{"formula": "hafnium zirconate", "sg": "P-4m2", "case": "under uniaxial strain of +3% in the [110] direction", "xc": "SCAN", "remark": "doubtful", "orientationally averaged effective hole mass (harmonic average) [m₀]": 1.462}
{"formula": "CaMn2PAs", "sg": "I4mm", "xc": "DFT-PBEsol", "calculated energy band gap [eV]": 0.0}
{"formula": "TiCoGeSi3", "sg": "C2", "xc": "DFT-PBE", "average volume per atom [Å3/atom]": 14}
{"formula": "W4SSe7", "sg": "Pm", "xc": "PBE+D3(BJ)", "remark": "doubtful", "CBM effective mass [m₀]": 0.45}
{"formula": "Ga2AlAsSb2", "sg": "P3m1", "xc": "DFT-PBEsol", "elastic stiffness coefficient c33 [GPa]": 114.6, "elastic stiffness coefficient c44 [GPa]": 29.46, "νH": 0.256, "empirically predicted hardness HV [GPa]": 5.063, "longitudinal acoustic velocity (polycrystalline average) [km/s]": 4.506, "polycrystalline shear wave velocity [km/s]": 2.581}
{"formula": "WMoS4", "sg": "P-6m2", "case": "-3% equibiaxial strain in (0001)", "xc": "GFN1-xTB (tight binding)", "remark": "doubtful: it relaxed to a cell whose proportions differ from the given one's by over 8%", "calculated energy band gap [eV]": 1.3, "experiment": "unstrained WMoS4 (alloy, P63/mmc): band gap = 1.4 eV (photoluminescence at ambient conditions)"}
{"formula": "TiRuV4W2O20", "sg": "Pm", "case": "under uniaxial strain of +2.4% in the [001] direction, other dimensions fixed", "xc": "DFT (LDA)", "remark": "doubtful: the gap is so narrow that the bands may be crossed or inverted", "calculated energy band gap [eV]": 0.0}
{"formula": "Al2AsSb", "sg": "P3m1", "case": "under uniaxial strain of +2% in the [1-100] direction", "xc": "PBE+D3(BJ)", "calculated energy band gap [eV]": 0.4}
{"formula": "BaCoPtAs2", "sg": "I-4m2", "xc": "DFT-PBEsol", "remark": "not the ground state", "average volume per atom [Å3/atom]": 21}
{"formula": "cesium hexaiodozirconate", "sg": "Fm-3m", "case": "-1.6% equibiaxial strain in (001)", "xc": "DFT-PBEsol", "average volume per atom [Å3/atom]": 42}
{"formula": "Mg2AsCl", "sg": "R3m", "xc": "MACE-MPA-0 (machine-learned potential)", "remark": "doubtful: it relaxed to a cell whose proportions differ from the given one's by over 8%", "elastic stiffness coefficient c44 [GPa]": 9.46, "νH": 0.335, "longitudinal acoustic velocity (polycrystalline average) [km/s]": 4.523, "polycrystalline shear wave velocity [km/s]": 2.254, "ΘD (elastic) [K]": 249.2}
{"formula": "AgBaGaF6", "sg": "P312", "xc": "PET-MAD-S 1.6 (machine-learned potential)", "lowest zone-center optical phonon frequency (negative if imaginary) [cm-1]": -34.12}
{"formula": "Pt12ZnAl3", "sg": "P4/mmm", "xc": "TPSS", "calculated energy band gap [eV]": 0.0}
{"formula": "L10 PtPd", "sg": "P4/mmm", "case": "+1.5% equibiaxial strain in (001)", "xc": "EAM (force field)", "average volume per atom [Å3/atom]": 15}
{"formula": "VMoN2", "sg": "P-6m2", "case": "+2% equibiaxial strain in (0001)", "xc": "DFT-PBEsol", "DOS near EF (about ±0.2 eV) [states/eV per atom]": 0.567, "E(ε) − E(0) [meV per atom]": 15.35, "mean in-plane stress σ∥ (positive = tensile) [GPa]": 13.04}
{"formula": "spinel dicobalt silicate", "case": "+1.6% equibiaxial strain in (110)", "xc": "rigid-ion Morse (force field)", "E(ε) − E(0) [meV per atom]": 5.055, "mean in-plane stress σ∥ (positive = tensile) [GPa]": 5.107}
{"formula": "Nb2V3Mo3", "sg": "Pmm2", "xc": "DFT-PBE", "mass per unit volume [g/cm3]": 8.404, "average nearest-neighbor distance ⟨dNN⟩ [Å]": 2.652, "cell length a [Å]": 3.142, "unit-cell parameter b [Å]": 4.496, "c lattice constant [Å]": 8.761, "mean distance d_avg of the 14 nearest atoms from the Nb site [Å]": 2.924}
{"formula": "diamond-cubic germanium", "sg": "Fd-3m", "xc": "DFT-PBE", "empirically predicted hardness HV [GPa]": 6.614, "longitudinal acoustic velocity (polycrystalline average) [km/s]": 4.865, "polycrystalline shear wave velocity [km/s]": 2.952, "ΘD (elastic) [K]": 336.7, "experiment": "Knoop hardness = 800 kgf/mm² (diamond, 298 K), longitudinal speed of sound = 5.41 km/s, transverse speed of sound = 3.18 km/s (298 K, quasi-isotropic), Debye temperature = 374 K (pure)"}
{"formula": "CuAu-ordered GaInP2", "sg": "P-4m2", "case": "+2.4% equibiaxial strain in (001)", "xc": "DFT-PBE", "calculated lowest direct band-gap energy E_dir [eV]": 0.874, "experiment": "unstrained Ga0.5In0.5P (alloy, F-43m): band gap = 1.92 eV (298 K, totally disordered alloy, near 1:1 Ga:In)"}
{"formula": "Al2PAs", "sg": "R3m", "case": "-1% equibiaxial strain in (0001)", "xc": "DFT-PBEsol", "average volume per atom [Å3/atom]": 21}
{"formula": "niobium-three-tin", "sg": "P63/mmc", "xc": "DFT-PBE", "remark": "doubtful: it includes the strain energy of another functional's geometry", "formation energy from the elements [eV atom⁻¹]": 0.0, "experiment": "NbSn0.3333 (alloy, Pm-3n): formation enthalpy = -21.59 kJ/mol, or -0.1678 eV/atom (298 K, Knudsen effusion mass spectrometry at high temperature)"}
{"formula": "α-LiBi", "xc": "DFT-PBEsol", "cell length a [Å]": 3.332, "c lattice constant [Å]": 4.141, "mass per unit volume [g/cm3]": 7.800, "average nearest-neighbor distance ⟨dNN⟩ [Å]": 3.136, "minimum first-shell distance around Li [Å]": 3.136, "d_max from Li to its first coordination shell [Å]": 3.332, "experiment": "a = 3.361, c = 4.24 Å (α, L1_0), density = 7.43 g/cm³ (tetragonal, X-ray)"}
{"formula": "PtCoGe2", "sg": "Pmc21", "xc": "WC", "DOS near EF (about ±0.2 eV) [states/eV per atom]": 0.273}
{"formula": "Sc2InAlN4", "sg": "C2/m", "case": "under uniaxial strain of +2.4% in the [100] direction", "xc": "DFT-PBE", "remark": "doubtful: the k-points may have missed a band edge, or a crossing of bands", "orientationally averaged effective hole mass (harmonic average) [m₀]": 0.635}
{"formula": "Na4H3F", "sg": "P4/mmm", "case": "shear strain of +1.5% between the [110] and [001] directions", "xc": "PBEsol0", "calculated lowest direct band-gap energy E_dir [eV]": 6.532}
{"formula": "Na4TeO5", "sg": "P-1", "case": "P = 4 GPa", "xc": "DFT-PBE", "calculated lowest direct band-gap energy E_dir [eV]": 2.315}
{"formula": "In3Ga2Al3P8", "sg": "Cm", "case": "-1.5% biaxial strain in the (001) plane", "xc": "DFT-PBEsol", "average volume per atom [Å3/atom]": 22}
{"formula": "demicheleite-(Cl) (bismuth thiochloride)", "xc": "hybrid DFT (HSE06)", "calculated energy band gap [eV]": 2.6, "experiment": "band gap = 1.89 eV (SbSI type)"}
{"formula": "SnGeO4", "sg": "Pmn21", "case": "+1.12% shear strain between [001] and [100]", "xc": "rigid-ion Morse (force field)", "E(ε) − E(0) [meV per atom]": 0.490, "σ_shear [GPa]": 1.314}
{"formula": "GeCO4", "sg": "Cc", "case": "fixed SiCO4 cell", "xc": "DFT-PBEsol", "average nearest-neighbor distance ⟨dNN⟩ [Å]": 1.443}
{"formula": "platinum diphosphide", "sg": "C2/c", "xc": "DFT-PBEsol", "lowest zone-center optical phonon frequency (negative if imaginary) [cm-1]": 102.9}
{"formula": "ZrSn2S6", "sg": "C2/m", "xc": "rev-vdW-DF2", "orientationally averaged effective hole mass (harmonic average) [m₀]": 0.480}